[HSE06] Ba3Cd2O3S2 (R3m): calculated VBM–CBM gap = 3.17 eV
[HSE06] MnFeGaS4 (I-4): calculated VBM–CBM gap = 1.87 eV
[HSE06] CrO(OH) (Pmn21): calculated VBM–CBM gap = 4.36 eV; vs expt.: CrO(OH) (phase not stated): optical gap = 3.0 eV (n-type inner layer of passive film on Cr, pH 8.5 buffer, photocurrent spectroscopy)
[HSE06] Li5AlS4 (P21/m): calculated VBM–CBM gap = 4.68 eV
[HSE06] Cs2NaIrF6 (Fm-3m): calculated VBM–CBM gap = 4.51 eV
[HSE06] ScWO4 (P-1): calculated VBM–CBM gap = 2.03 eV
[HSEsol] RbPb2ClF4 (P4/mmm): calculated VBM–CBM gap = 3.71 eV
[r2SCAN+U] Li2CrV3O8 (C2/m): calculated VBM–CBM gap = 0.24 eV
[HSE06] NiAl2O4 (Imma): calculated VBM–CBM gap = 5.06 eV; vs expt.: NiAl2O4 (spinel, Fd-3m): optical gap = 3.34 eV (ceramic, 298 K, UV-Vis absorption)
[HSE06] Ti2O3(SO4) (F222): calculated VBM–CBM gap = 5.18 eV
[PBE] LiBeBN2 (P42/m): calculated VBM–CBM gap = 4.72 eV
[r²SCAN] Ti5MoSi4 (P4/m): calculated VBM–CBM gap = 0.00 eV
[HSE06] Ba2H3Cl (P-3m1): calculated VBM–CBM gap = 3.01 eV
[HSE06] PbAu2O4 (I41/a): calculated VBM–CBM gap = 1.71 eV
[r2SCAN+rVV10] RbMn2HTe2 (P4/mmm): calculated VBM–CBM gap = 0.33 eV
[HSE06] Li2CO3 (P42mc): calculated VBM–CBM gap = 6.89 eV; vs expt.: Li2CO3 (C2/c): optical gap = 7.5 eV (roughly, between 7.1 and 7.6 eV by the onset's assumed shape, at 295 K, by reflection electron energy loss spectroscopy)
[r²SCAN] CaRh4P3 (P4/mmm): calculated VBM–CBM gap = 0.00 eV
[r2SCANh] LiCuMgS2 (P2/m): calculated VBM–CBM gap = 2.97 eV
[HSE06] silver iodate (AgIO3) (R3c): calculated VBM–CBM gap = 3.89 eV; vs expt.: AgIO3 (Pca21): band gap = 3.4 eV (approximate value)
[an optimally tuned hybrid with spin-orbit coupling] SrSO4·2H2O (C2/c): calculated VBM–CBM gap = 10.17 eV
[HSE06] Ba2SrI3Br3 (P-6): calculated VBM–CBM gap = 4.51 eV
[r²SCAN] SrCo2B2 (I4/mmm): calculated VBM–CBM gap = 0.00 eV
[PBE] Pr2Cr2Si4C (Cmmm) (remark: 4f levels left out): calculated VBM–CBM gap = 0.00 eV
[HSE06] InF (Fddd): calculated VBM–CBM gap = 1.10 eV